Simulation summary

| Compound | Symmetry | Case | Method | Remark | Result | expt. |
|---|---|---|---|---|---|---|
| ZrVN2 | P-3m1, #164 | - | SevenNet-l3i5 (machine-learned potential) | without LO-TO splitting | top zone-centre optical mode 544 cm-1 | - |
| PtCoO2 delafossite | - | - | vdW-DF | doubtful | density of electronic states g(E) within roughly 0.2 eV on either side of the Fermi level 0.175 states/eV per atom; mean Fermi speed 5.812 10⁵ m/s | - |
| AgBP2S6 | - | ultrathin sheet, under an in-plane biaxial strain of +0.75% | PBEsol | - | computed bandgap 1.2 eV | - |
| Y2InN3 | P-3m1 | -1% uniaxial strain along [0001] | PET-OMAD-S (machine-learned potential) | - | E_strain 1.185 meV atom⁻¹; σ (uniaxial, tension positive) -2.711 GPa | - |
| NaZn2Al2 | I4/mmm, #139 | - | PET-OMat-S (machine-learned potential) | without LO-TO splitting | top zone-centre optical mode 339 cm-1 | - |
| Ga5AsSb4 | P4/mmm, #123 | - | PBE+D3 | doubtful: it includes the strain energy of another functional's geometry | formation energy 0.1 eV atom⁻¹ | - |
| LiAlO2 (lithium aluminum oxide) | R-3m, #166 | - | PBE | without LO-TO splitting | top zone-centre optical mode 829 cm-1 | - |
| CdZn3O4 | Cm | - | PBE+D3(BJ) | - | volume 13 Å³/atom | - |
| LaSc2N3 | P-3m1, #164 | - | PBE0 | doubtful: the step to a band edge, which was taken from another method's bands, may not hold here | computed bandgap 1.3 eV | - |
| Ta2VN3 | P-6, #174 | -1.5% (0001) biaxial strain | LAK | - | E_strain 10.21 meV atom⁻¹; average of the two in-plane principal stresses (tension taken as positive) -10.34 GPa | - |
| Zr4CdAlC2 | P-6m2, #187 | - | PET-OMAD-S (machine-learned potential) | - | formation energy -0.7 eV atom⁻¹ | - |
| rock-salt hafnium mononitride | - | - | r2SCAN | - | density of electronic states g(E) within roughly 0.4 eV on either side of the Fermi level 0.284 states/eV per atom; polycrystalline shear modulus in the Voigt-Reuss-Hill approximation 167.4 GPa; Young's modulus E in the Hill approximation 419.4 GPa; elastic modulus C11 502.1 GPa; elastic modulus C12 236.5 GPa; elastic modulus C13 114.0 GPa | shear modulus 174 GPa (rock salt), Young's modulus 411 GPa (rock salt), C11 679 GPa (rock salt), C12 119 GPa (295 K, neutron scattering) |
| V4HCl | P-1 | - | PET-OMat-S (machine-learned potential) | - | bulk modulus B_0 112 GPa | - |
| HfTi3V2N6 | Pmm2, #25 | - | PBEsol | - | density of electronic states g(E) within roughly 0.4 eV on either side of the Fermi level 0.556 states/eV per atom | - |
| MnFeAs | P-62m, #189 | - | PBE | - | mass per unit volume 7.850 g/cc; mean nearest-neighbour distance 2.430 Å; a 6.377 Å; lattice constant c 3.346 Å; average nearest-neighbor distance at the 11-coordinate Mn site 2.681 Å | a = 6.263, c = 3.544 Å (diffraction) |
| SnSSe | - | sheet | HSE06 | - | computed bandgap 1.7 eV | - |
| VPtSi | F-43m | - | LDA | - | magnetic moment 0.3 μ_B/atom | - |
| Pb2Hg2S3Se | P3m1, #156 | - | PBEsol | doubtful: the gap is so narrow that the bands may be inverted | hole effective mass m_h* harmonically averaged over directions 0.183 mₑ | - |
| GeSi5C6 | P3m1, #156 | - | HSE06@PBE | - | computed E_g (direct) 4.146 eV | - |
| Ba2BiTaO6 | I4/m, #87 | +2.4% uniaxial deformation along [001] | LDA | - | lowest optical phonon frequency at Γ (imaginary shown as negative) 48.38 cm-1 | - |
| CuWSe4 | P2/m, #10 | - | rSCAN | - | density of electronic states g(E) within roughly 0.2 eV on either side of the Fermi level 0.440 states/eV per atom | - |
| Pd3Ni3Mg2N2 | P4mm, #99 | - | PBE | - | density of electronic states g(E) within roughly 0.2 eV on either side of the Fermi level 0.646 states/eV per atom | - |
| La2ZnTi3O10 | I-4m2, #119 | +0.5% (001) biaxial strain | PBE | - | volume 13 Å³/atom | - |
| BaSrZrSnO6 | P4_2/m, #84 | - | PBEsol | - | volume 14 Å³/atom | - |
| chalcopyrite copper indium telluride | - | +2.25% (110) biaxial strain | PBE+D4 | - | E_strain 7.995 meV atom⁻¹; average of the two in-plane principal stresses (tension taken as positive) 1.831 GPa | - |
| AgCu2Sb | R-3m, #166 | at 4.5 GPa | LDA | - | density of electronic states g(E) within roughly 0.2 eV on either side of the Fermi level 0.322 states/eV per atom | - |
| B1 lithium chloride | - | +2% (001) biaxial strain | GW (G0W0 from PBE) | - | computed bandgap 8.9 eV | unstrained LiCl (Fm-3m): band gap 9.4 eV |
| BaPbTi2O6 | Pmm2, #25 | - | PBE | - | formation energy -2.7 eV atom⁻¹ | - |
| Mg3CdZn2O6 | P3m1 | +0.5% uniaxial strain along [11-20] | SevenNet-l3i5 (machine-learned potential) | - | volume 13 Å³/atom | - |
| PdHfO3 | R-3, #148 | - | PET-OMat-S (machine-learned potential) | - | elastic modulus C44 48.96 GPa; Voigt-Reuss-Hill Poisson ratio ν_VRH 0.354; longitudinal acoustic velocity (polycrystalline average) 4.892 km s⁻¹; transverse acoustic velocity v_T in polycrystalline form 2.326 km s⁻¹; elastic-constant Debye temperature T_D 332.8 K | - |
| SnGe2Si | Cm | +1.5% uniaxial strain along [100] | PBE | - | computed bandgap 0.0 eV | - |
| Sc2Cd3SnO8 | Cm, #8 | +1% uniaxial deformation along [001] | r2SCAN | - | volume 14 Å³/atom | - |